DFT results

[r2SCAN] ordered Sc₀.₁₂₅Al₀.₈₇₅N (No. 8): lattice thermal conductivity along the most conductive direction at room temperature (BTE, r2SCAN) = 105.44 W/m-K
[r2SCAN] Ca₂Ta₂O₇ (No. 227): lattice thermal conductivity along the most conductive direction at room temperature (BTE, r2SCAN) = 3.25 W/m-K
[r2SCAN] 3R-CuAlO₂, temperature: 300: lattice thermal conductivity along the most conductive direction at room temperature (BTE, r2SCAN) = 74.10 W/m-K, mean κ_lat at room temperature with no phonon–isotope scattering (r2SCAN phonon BTE) = 63.01 W/m-K, proportion of heat-carrying phonon scattering due to four-phonon interactions in an r2SCAN BTE calculation at room temperature = 9.8 %, phonon MFP at 50% of cumulative κL at room temperature from the Boltzmann transport equation with r2SCAN = 80.9 nm, κL along c at room temperature (r2SCAN-BTE) = 74.10 W/m-K, r2SCAN-calculated κph/CLTE at room temperature = 9.63 MW/m; vs expt.: thermal conductivity = 3.5 W/(m K) (delafossite, 298 K)
[r2SCAN] HfSiO₄ (No. 141), temperature: 300: lattice thermal conductivity along the most conductive direction at room temperature (BTE, r2SCAN) = 22.25 W/m-K, mean κ_lat at room temperature with no phonon–isotope scattering (r2SCAN phonon BTE) = 20.45 W/m-K, proportion of heat-carrying phonon scattering due to four-phonon interactions in an r2SCAN BTE calculation at room temperature = 3.2 %, phonon MFP at 50% of cumulative κL at room temperature from the Boltzmann transport equation with r2SCAN = 88.9 nm, r2SCAN phonon thermal conductivity in the a direction at room temperature from Boltzmann transport theory = 19.34 W/m-K, phonon thermal conductivity along b at room temperature from r²SCAN Boltzmann transport calculations = 19.34 W/m-K; vs expt.: thermal conductivity = 11 W/(m K) (polycrystal, 295 K)
[r2SCAN+rVV10] Zn2InNS2 (Cmc21), temperature: 300: lattice thermal conductivity along the most conductive direction at room temperature (BTE, r2SCAN) = 15.77 W/m-K, mean κ_lat at room temperature with no phonon–isotope scattering (r2SCAN phonon BTE) = 15.38 W/m-K, proportion of heat-carrying phonon scattering due to four-phonon interactions in an r2SCAN BTE calculation at room temperature = 11.0 %, phonon MFP at 50% of cumulative κL at room temperature from the Boltzmann transport equation with r2SCAN = 234.8 nm, r2SCAN phonon thermal conductivity in the a direction at room temperature from Boltzmann transport theory = 14.11 W/m-K, phonon thermal conductivity along b at room temperature from r²SCAN Boltzmann transport calculations = 15.07 W/m-K
[r2SCAN+rVV10] ordered Mg₀.₇₅Cd₀.₂₅Po (No. 31): lattice thermal conductivity along the most conductive direction at room temperature (BTE, r2SCAN) = 2.38 W/m-K
[r2SCAN] MgBe2O3 (Cmc21), temperature: 300: lattice thermal conductivity along the most conductive direction at room temperature (BTE, r2SCAN) = 39.46 W/m-K, mean κ_lat at room temperature with no phonon–isotope scattering (r2SCAN phonon BTE) = 34.22 W/m-K, proportion of heat-carrying phonon scattering due to four-phonon interactions in an r2SCAN BTE calculation at room temperature = 5.4 %, phonon MFP at 50% of cumulative κL at room temperature from the Boltzmann transport equation with r2SCAN = 127.3 nm, r2SCAN phonon thermal conductivity in the a direction at room temperature from Boltzmann transport theory = 27.75 W/m-K, phonon thermal conductivity along b at room temperature from r²SCAN Boltzmann transport calculations = 32.81 W/m-K
[r2SCAN] NiAs-type MgSe (No. 194), temperature: 300: lattice thermal conductivity along the most conductive direction at room temperature (BTE, r2SCAN) = 6.11 W/m-K, mean κ_lat at room temperature with no phonon–isotope scattering (r2SCAN phonon BTE) = 5.06 W/m-K, proportion of heat-carrying phonon scattering due to four-phonon interactions in an r2SCAN BTE calculation at room temperature = 9.1 %, phonon MFP at 50% of cumulative κL at room temperature from the Boltzmann transport equation with r2SCAN = 11.3 nm, r2SCAN phonon thermal conductivity in the a direction at room temperature from Boltzmann transport theory = 4.29 W/m-K, phonon thermal conductivity along b at room temperature from r²SCAN Boltzmann transport calculations = 4.29 W/m-K